Calculated properties

[PET-OMat-S (machine-learned potential)] Sc7InN8 (R-3m), +2.25% shear strain between [0001] and [1-100]: energy difference ΔE with respect to the unstrained lattice = 2.119 meV/atom, σ_shear = 2.612 GPa
[PBE] NiMo (P2/m, no. 10): mean distance between the molybdenum site and the 12 closest atoms = 2.670 Å
[PBE] BiSbS3, 2D sheet (remark: doubtful): ionization potential (IP) = 6.19 eV
[PET-OMat-S (machine-learned potential)] TiIrCoAl (Pmmm) (remark: without LO-TO splitting): highest optical phonon frequency at Γ = 360 cm^-1
[SevenNet-l3i5 (machine-learned potential)] Hf5Al2C3 (R-3m, no. 166): minimum optical phonon frequency ω_min at the Γ point (imaginary modes negative) = 37.69 cm^-1
[PBEsol] W2MoSi6 (C222, no. 21), uniaxial strain ∥ [100]: +1.5%: atomic volume = 13.5 A^3/atom
[LDA] cubic perovskite CsCdF3 (Pm-3m, no. 221), (111) plane strained biaxially by +3% (remark: doubtful): hole effective mass (harmonic mean over directions) = 1.008 mₑ
[r²SCAN] B3P2As (I-4m2, no. 119) (remark: without LO-TO splitting): highest optical phonon frequency at Γ = 793 cm^-1
[PBE] MnO (I-4m2) (remark: doubtful): electronic DOS in a window of about ±0.4 eV centered on the Fermi energy = 0.058 states/eV per atom
[PBEsol] trigonal K2GeF6, uniaxial strain ∥ [0001]: +0.75%: minimum optical phonon frequency ω_min at the Γ point (imaginary modes negative) = 75.64 cm^-1, average high-frequency dielectric constant = 2.098, mean long-wavelength refractive index = 1.448, refractive index difference n_e − n_o = -0.014 [experiment: unstrained K2GeF6 (P-3m1): refractive index 1.383 (single crystal, at 589 nm, in the basal plane)]
[r²SCAN] ZnV2O6 (C2, no. 5): calculated energy gap = 2.86 eV [experiment: ZnV2O6 (C2/m): band gap 2.09 eV (powder, diffuse reflectance)]
[PBEsol] Ag5PS4Cl2 (Amm2, no. 38): longest Ag–neighbour distance in the first coordination sphere = 2.593 Å
[optB88-vdW] RuIrCo (Imm2, no. 44), uniaxial strain ∥ [001]: -2.4%: electronic DOS in a window of about ±0.2 eV centered on the Fermi energy = 1.160 states/eV per atom, average band velocity magnitude at E_F = 3.746 10⁵ m/s, spin polarisation near the Fermi level = -13.94 %, highest spin magnetic moment among all atomic sites = 0.635 μ_B
[PBE] LiBaTiH6 (F-43m, no. 216): atomic volume = 13.7 A^3/atom
[WC] Cd2SnGeO6 (R3, no. 146) (remark: doubtful: it includes the strain energy of another functional's geometry): formation energy from the elements = -1.48 eV per atom
[HSEsol] Cs4SnTeS3 (R3m): calculated energy gap = 2.73 eV
[PBEsol] body-centered cubic Ag: atomic volume = 16.7 A^3/atom [experiment: Ag (Fm-3m): volume 17.06 Å³/atom (diffraction)]
[HSE06] ZrTiPd2Sn2 (P-4m2, no. 115), under 6 GPa: calculated energy gap = 0.79 eV
[LDA] HfNb3O8 (C2/m): atomic volume = 11.7 A^3/atom
[PBE] Pb8S2Se3Te3 (Pmm2, no. 25), uniaxial strain ∥ [001]: +1%: longest Te–neighbour distance in the first coordination sphere = 3.561 Å, mean ε_trans = -0.133 %
[PBEsol] Ta3NbRu4 (Pmmm, no. 47), under 3 GPa: atomic volume = 15.3 A^3/atom
[r²SCAN] Co2NiSi6 (P-3m1, no. 164), (0001) plane strained biaxially by -1.5%: electronic DOS in a window of about ±0.2 eV centered on the Fermi energy = 0.222 states/eV per atom
[r²SCAN+rVV10] Nb2RuPt (P4/mmm, no. 123): calculated energy gap = 0.00 eV
[r²SCAN] L12 HfIr3: electronic DOS in a window of about ±0.2 eV centered on the Fermi energy = 0.644 states/eV per atom, average band velocity magnitude at E_F = 5.087 10⁵ m/s, m.p. = 2586 K [experiment: melting point 2470 °C (L1_2)]
[LDA] MgCdIn4Se8 (F-43m, no. 216): atomic volume = 25.7 A^3/atom
[LDA (VWN)] YN (P6_3/mmc, no. 194): calculated energy gap = 0.59 eV [experiment: YN (Fm-3m): band gap 1.5 eV]
[PBEsol] Ge3Si3N8 (P-6, no. 174), (0001) plane strained biaxially by -2%: effective mass of electrons = 0.39 mₑ
[PBEsol] Li2TaSbO6 (R3, no. 146), (11-20) plane strained biaxially by -1.2%: energy difference ΔE with respect to the unstrained lattice = 3.484 meV/atom, avg. in-plane stress (+ = tension) = -4.108 GPa
[PBE+D4] Au2BiSbSe4 (Cc, no. 9): calculated minimum vertical band gap = 0.981 eV
[PET-OMAD-S (machine-learned potential)] TaV4Si3 (I4/mcm, no. 140): Hill shear modulus = 105.5 GPa, E_Hill = 266.7 GPa, elastic stiffness constant C11 = 394.2 GPa, elastic stiffness constant C12 = 102.2 GPa, elastic stiffness constant C13 = 100.4 GPa, elastic stiffness constant C33 = 313.3 GPa
[r²SCAN+D3(BJ)] BiSbSeTe2, 2D sheet, strained +4% along both in-plane axes (remark: doubtful): ionization potential (IP) = 5.52 eV
[LDA] Ga4Sb3As (Amm2, no. 38), under 1.5 GPa: atomic volume = 25.8 A^3/atom